Simulation summary

Crystal, Symmetry, System, Functional, Remark, Result, experiment
BiTi₂Zr₂Sb, "I4mm, No. 107", -, DFT-PBEsol, without LO-TO splitting, top optical phonon 295 cm-1, -
LaGa2Ge2, P-3m1, -, DFT (LDA), -, energy of formation -0.44 eV/atom, -
MoNbSi₄, "C2/m, No. 12", under an applied pressure of 6 GPa, DFT-PBEsol, -, calculated band gap 0.00 eV, -
InSb (indium antimonide), -, +3.6% strain applied along the [110] axis, DFT-PBEsol, doubtful: the gap is so narrow that the bands may be crossed or inverted, calculated band gap 0.03 eV, "unstrained InSb (sphalerite, F-43m): band gap 0.17 eV (300 K, direct)"
chalcopyrite magnesium silicon phosphide, -, -, DFT-HSE06, -, calculated band gap 2.03 eV, "band gap 2.34 eV (chalcopyrite, UV-vis-NIR transmittance)"
KMgPCl6, P312, -, DFT-PBEsol, without LO-TO splitting, top optical phonon 371 cm-1, -
Hf2PTe2, C2/m, -, HISS, -, density of states within about 0.4 eV of the Fermi level 0.241 states/eV per atom, -
Ni₂CuCa₂, "Immm, No. 71", -, DFT-PBEsol, -, phonon-limited resistivity at 300 K 12.9 μΩ cm, -
Cu₂CaSr, "Amm2, No. 38", -, PET-OMat-S (machine-learned potential), -, shear modulus (Hill average) 16.41 GPa; Young's modulus (Hill average) 41.85 GPa; Poisson's ratio (Hill average) 0.275; longitudinal speed of sound in a polycrystal 3.608 km/s; transverse speed of sound in a polycrystal 2.010 km/s; elastic Debye temperature 224.8 K, -
KC, "Immm, No. 71", -, DFT-PBEsol, without LO-TO splitting, top optical phonon 1842 cm-1, "KC (I41/acd): highest zone-centre phonon 1821 cm⁻¹ (powder, Raman)"
Sn₂Ge₂S₃Se, "Cm, No. 8", "(001) in-plane biaxial strain of +2%, no out-of-plane cell relaxation", DFT-r2SCAN, doubtful: it relaxed to a cell whose proportions differ from the given one's by over 8%, lowest optical phonon at the zone centre (negative if imaginary) 50.50 cm⁻¹, -
VSb₂ (vanadium diantimonide), "I4/mcm, No. 140", "(110) in-plane biaxial strain of -3%, no out-of-plane cell relaxation", HISS, -, "density of states within about 0.2 eV of the Fermi level 0.350 states/eV per atom; energy relative to the unstrained cell 36.22 meV/atom; mean in-plane stress, positive in tension -10.85 GPa", -
Zr2Pt2PbSn, R3m, -, optB86b-vdW, -, calculated band gap 0.89 eV, -
wolframite-type scandium tantalate, -, biaxially strained by +0.75% in the (010) plane, HSE12s, -, "calculated smallest direct gap 6.137 eV; energy relative to the unstrained cell 1.454 meV/atom; mean in-plane stress, positive in tension 2.694 GPa", -
TiZnCuAgSe₄, "I4̄, No. 82", -, DFT-HSE06, -, energy of formation -0.72 eV/atom, -
BAl₃Sb₄, "R3m, No. 160", under an applied pressure of 1 GPa, DFT-PBEsol, -, density of states within about 0.2 eV of the Fermi level 0.034 states/eV per atom, -
MgGeSnS3, P3m1, -, PET-OMat-S (machine-learned potential), without LO-TO splitting, top optical phonon 280 cm-1, -
Mn₃Al₂Zr, "P4/mmm, No. 123", -, DFT-PBEsol, doubtful: it relaxed to a cell whose proportions differ from the given one's by over 8%, energy of formation -0.13 eV/atom, -
HfZrO₄ (HZO), "Cmmm, No. 65", under an applied pressure of 9 GPa, DFT-PBEsol, -, calculated smallest direct gap 3.754 eV, -
NbLaMg₂O₆, "R3, No. 146", -, DFT (LDA), -, calculated smallest direct gap 3.671 eV, -
Lu₂YF₃Br₆, "C2/m, No. 12", "uniaxial ε_[001] = +1%, ε⊥ = 0", rVV10, -, "energy relative to the unstrained cell 0.485 meV/atom; uniaxial stress, positive in tension 0.559 GPa", -
NbV₄Si₄, "I4/m, No. 87", -, PET-OMat-S (machine-learned potential), without LO-TO splitting, top optical phonon 466 cm-1, -
NiIr₅, "P4/mmm, No. 123", "(110) in-plane biaxial strain of +2%, no out-of-plane cell relaxation", DFT-r2SCAN, -, mean distance to the nearest neighbour 2.670 Å; shortest distance from Ni to its first shell of neighbours 2.622 Å; longest distance from Ni to its first shell of neighbours 2.736 Å, -
half-Heusler IrHfSb, "F4̄3m, No. 216", -, DFT-PBEsol, -, birefringence (extraordinary less ordinary index) 0.000, -